DFT results

PET-OMat-S (machine-learned potential) gives TiCo2Si6 (space group No. 164) (-1% biaxial strain in the (11-20) plane) an average volume per atom of 14.0 Å³/atom.
DFT-HSE06 gives MgIn2GeN4 (space group No. 121) an electron effective mass of 0.17 m0.
DFT-HSE06 predicts that NdIr2Cd (space group Pmma) (remark: doubtful: it includes the strain energy of another functional's geometry) has an E_form of -0.41 eV atom⁻¹.
DFT-r2SCAN gives μ-Nb6Fe7 a magnetization M of 1.12 μB/atom.
DFT-r2SCAN gives Ga4N2PAs (space group No. 156) (P3m1 order with 30% unlike pairs) a density of 5.304 g/cm³, an avg. NN distance r_NN of 2.089 Å, a unit-cell parameter a of 3.557 Å and a c of 23.59 Å.
DFT-PBEsol gives MnFe6Ge (space group No. 187) (+2.4% uniaxial strain along [11-20]) (remark: doubtful) an average volume per atom of 10.9 Å³/atom.
CHGNet 0.3.0 (machine-learned potential) gives MgCu2SiSe4 (space group No. 31) (-0.5% uniaxial strain along [010]) an average volume per atom of 22.5 Å³/atom. Measurements on unstrained MgCu2SiSe4 (Pmn21) find a volume of 21.98 Å³/atom (293 K, diffraction).
B1WC gives chalcopyrite CuGaTe2 (space group No. 122) (+1% uniaxial strain along [110], other dimensions held) a theoretical minimum direct band gap of 1.190 eV. Experimentally, unstrained CuGaTe2 (chalcopyrite, I-42d) has a band gap of 1.23 eV.
DFT (LDA) predicts that MoSn4 (space group No. 121) (remark: doubtful: it includes the strain energy of another functional's geometry) has an E_form of 0.07 eV atom⁻¹.
r2SCAN+D3(BJ) gives C6H6S6 (space group P21/c) (+0.8% uniaxial strain along [010]) an orientationally averaged effective hole mass (harmonic average) of 3.610 m0.
WC gives rhombohedral perovskite LaCuO3 (-3% uniaxial strain along [0001]) an electronic DOS in a window of about ±0.2 eV centered on the Fermi energy of 0.273 states/eV per atom.
PET-MAD-S 1.6+D3(BJ) (machine-learned potential) predicts that AuCl3 (space group No. 14) (-1.5% uniaxial strain along [100]) has an average volume per atom of 25.3 Å³/atom. In experiments on unstrained AuCl3 (P21/c), the volume is 26.81 Å³/atom (diffraction).
DFT-r2SCAN gives NaBaPbNbO6 (space group No. 216) an average volume per atom of 14.1 Å³/atom.
DFT-PBEsol predicts that ScNiCr2O6 (space group R3) (-3.6% uniaxial strain along [11-20], other dimensions held) has a magnetization M of 0.30 μB/atom.
DFT-PBEsol predicts that CaZn2O3 (space group P3m1) (at 12 GPa) (remark: doubtful) has an orientationally averaged effective hole mass (harmonic average) of 1.151 m0.
DFT-r2SCAN predicts that LiCoC2O6 (space group R-3) has an orientationally averaged effective hole mass (harmonic average) of 3.371 m0, a Voigt–Reuss–Hill shear modulus of 65.19 GPa, a VRH Young's modulus of 159.2 GPa, an elastic stiffness coefficient c11 of 287.6 GPa and an elastic stiffness coefficient c12 of 46.50 GPa.
DFT-r2SCAN predicts that rocksaline MgWN2 has an average volume per atom of 9.7 Å³/atom.
DFT (LDA) gives C2N2Se (space group Pbca) (on the lattice of C2N2S) an electron effective mass of 1.58 m0.
DFT-PBEsol predicts that Hg3MgTe4 (space group No. 160) has an average volume per atom of 34.3 Å³/atom.
SevenNet-l3i5 (machine-learned potential) predicts that Ti3Pt (space group Pm-3m) has an elastic stiffness coefficient c11 of 151.2 GPa, an elastic stiffness coefficient c12 of 155.9 GPa and an elastic stiffness coefficient c44 of 22.33 GPa.
MACE-MPA-0 (machine-learned potential) predicts that IrCo2NiGe4 (space group Pm) (remark: without LO-TO splitting) has a highest Γ-point phonon frequency of 255 cm⁻¹.
DFT-r2SCAN gives Ba2TiO3H (space group Immm) an E_form of -2.54 eV atom⁻¹.
DFT-PBEsol gives Co2Ni3Al3 (space group No. 38) (at 2.5 GPa) an average volume per atom of 11.1 Å³/atom.
HSE12 predicts that IrNiAg3Pt2 (space group No. 8) (on the lattice of IrNiCu2Ag3) has an electronic DOS in a window of about ±0.2 eV centered on the Fermi energy of 0.325 states/eV per atom, a spin polarization near E_F of -19.93 % and a largest on-site spin moment of 0.958 μB.
DFT-HSE06 gives Al3BP4 (space group No. 38) an E_form of -0.46 eV atom⁻¹.
DFT-r2SCAN predicts that Hg8Ag (space group No. 139) has an E_form of 0.07 eV atom⁻¹.
DFT-PBEsol gives Mg2ZnSe2Te (space group No. 119) (+2.25% shear strain between [100] and [001]) a strain energy per atom of 0.805 meV atom⁻¹ and a shear stress of 0.428 GPa.
WC predicts that YSb2O4Cl (space group No. 123) has a theoretical minimum direct band gap of 1.403 eV.
DFT-HSE06 predicts that KRb3Li4Te4 (space group I4mm) (-0.5% biaxial strain in the (001) plane) has a (001) out-of-plane strain of 0.461 %.
DFT-PBEsol predicts that IrNi6AgAl8 (space group No. 65) has a density of 7.247 g/cm³, an avg. NN distance r_NN of 2.498 Å, a unit-cell parameter a of 5.807 Å, a lattice parameter b of 23.81 Å, a c of 2.877 Å and a mean distance d_avg of the 12 nearest atoms from the Ir site of 2.713 Å.
DFT-HSE06 gives CaPdO3 (space group No. 194) (at 4 GPa) an electron effective mass of 0.84 m0.
DFT-HSE06 gives PdIn (space group Pm-3m) (+3% biaxial strain in the (111) plane) an electronic DOS in a window of about ±0.2 eV centered on the Fermi energy of 0.263 states/eV per atom and an average in-plane stress (tensile positive) of 5.693 GPa.